Calculated properties

Compound, Space group, Case, Functional, Remark, Result, measured
In3Al2P3As2, Imm2, +2% biaxial strain in the (001) plane, WC, -, V/N 25.2 Å3/atom, -
ordered HfGeSe0.25S0.75, I4mm, -, HISS, -, V/N 17.5 Å3/atom, -
HfZr2N3, P-6m2, -, MS2, -, calculated E_g 0.00 eV, -
CsRbOsO2F4, Cm, -, r2SCAN meta-GGA, without LO-TO splitting, maximum zone-center phonon frequency (no LO-TO splitting) 951 cm⁻¹, -
NaTlI2, R3m, -, GGA-PBEsol, -, C13 13.33 GPa; C33 38.52 GPa; C44 4.94 GPa; Poisson's ratio (Hill) 0.352; longitudinal sound velocity v_l (polycrystalline) 2.111 km s⁻¹; polycrystalline shear wave velocity 1.008 km s⁻¹, -
ordered Hf0.5Ti0.5Cu2Al, P-6m2, -, PET-OMat-S (machine-learned potential), -, frequency of the lowest Γ-point optical mode (negative values denote imaginary frequencies) 112.0 cm⁻¹, -
InGaPSb, Pmn21, -, PET-OMat-S (machine-learned potential), "metallic, and in good metals electrons carry most of the heat; the lattice part leaves out scattering by electrons, so may be too high", average lattice thermal conductivity at room temperature 8.498 W/mK; lattice thermal conductivity (κ_xx + κ_yy + κ_zz)/3 at room temperature with one isotope per element 8.564 W/mK, -
CaLa2Ir, R3m, at a pressure of 2 GPa, AM05, -, DOS within ~0.2 eV of E_F 1.082 states/eV per atom; average electron speed at the Fermi level 2.855 10⁵ m/s, -
SrS2, Immm, -, GGA-PBEsol, -, calculated E_g 0.35 eV, "SrS2 (C2/c): band gap 2.47 eV (nanostructure, diffuse reflectance)"
ScMnGe, P-62m, -, HSE12s, -, calculated E_g 0.00 eV, -
Sr2BiNbO6, C2/m, -, r2SCAN meta-GGA, -, heat of formation -2.68 eV atom⁻¹, -
LaY2NC2, P-3m1, -2% biaxial strain in the (0001) plane, DFT-LDA, -, V/N 15.7 Å3/atom, -
double perovskite barium calcium tungstate, Fm-3m, -, HSE06 hybrid DFT, without LO-TO splitting, maximum zone-center phonon frequency (no LO-TO splitting) 858 cm⁻¹, "highest zone-centre phonon 838 cm⁻¹ (powder, Raman)"
Co4Mn3Fe, Im-3m, -, SevenNet-l3i5 (machine-learned potential), without LO-TO splitting, maximum zone-center phonon frequency (no LO-TO splitting) 337 cm⁻¹, -
CdPtSn2O6, Cmmm, -, HSE06 hybrid DFT, -, V/N 12.5 Å3/atom, -
Li2HgSnSeTe3, Cm, +1.6% uniaxial strain along [010], GGA-PBEsol, without LO-TO splitting, maximum zone-center phonon frequency (no LO-TO splitting) 371 cm⁻¹, -
D03 triiron aluminide, -, "+2% biaxial strain in (001), no Poisson relaxation", HSE12s, "doubtful: the cells may be in different spin or electronic states, so their differences needn't come from the stated change", frequency of the lowest Γ-point optical mode (negative values denote imaginary frequencies) -497.0 cm⁻¹, -
diamond (carbon), -, +3% shear deformation between [110] and [001], r2SCAN meta-GGA, -, mean distance to the closest neighbouring atom 1.523 Å; min. C–1NN distance 1.523 Å; maximum first-shell C–neighbour separation r_max 1.564 Å, -
Fe2Pd3Cu, P4/mmm, fixed Fe2Pd3Au cell, PBEsol+DMFT, -, maximum dynamically screened moment of a d shell in the paramagnetic state 2.906 Bohr magnetons; largest instantaneous d-electron local moment 3.018 Bohr magnetons, -
W2RhNi, Pmm2, -, r²SCAN+rVV10, -, heat of formation -0.02 eV atom⁻¹, -
InAl3N3P, Pm, -, PET-OMAD-S (machine-learned potential), -, V/N 13.7 Å3/atom, -
Zn2Hg4Se3S3, P1, -, HSE06 hybrid DFT, -, V/N 25.4 Å3/atom, -
CaMgSe2, Cmcm, -, GGA-PBEsol, -, calculated E_g 2.19 eV, -
TiO2(B), C2/m, -, GGA-PBEsol, without LO-TO splitting, maximum zone-center phonon frequency (no LO-TO splitting) 837 cm⁻¹, "TiO2 (C2/m): highest zone-centre phonon 857 cm⁻¹ (nanostructure, Raman spectroscopy)"
W4Mo2C3Si3, P3m1, -, TM, -, DOS within ~0.4 eV of E_F 0.444 states/eV per atom, -
LuScGe2O7, C2, -, TASK, -, calculated smallest direct gap 6.088 eV, -
SrMgAl4, P6/mmm, +1% uniaxial strain along [11-20], HSE06 hybrid DFT, -, V/N 22.5 Å3/atom, -
Au3AsSe4, I-42m, -, GGA-PBEsol, -, C33 75.43 GPa; C44 18.23 GPa; highest Γ-point phonon frequency of the simulation cell 195.3 cm⁻¹; Poisson's ratio (Hill) 0.421; longitudinal sound velocity v_l (polycrystalline) 3.244 km s⁻¹; polycrystalline shear wave velocity 1.200 km s⁻¹, -
V7Al, Cmmm, -, HSE06 hybrid DFT, -, heat of formation -0.14 eV atom⁻¹, -
L12 Pt3Ni, Pm-3m, -, EAM (force field), without LO-TO splitting, maximum zone-center phonon frequency (no LO-TO splitting) 200 cm⁻¹, -
NaGeNO, Pmmn, -, RPA@r²SCAN, -, heat of formation -0.95 eV atom⁻¹, -
HfCuAg3Zn, R3m, -, GGA-PBEsol, -, DOS within ~0.2 eV of E_F 0.266 states/eV per atom, -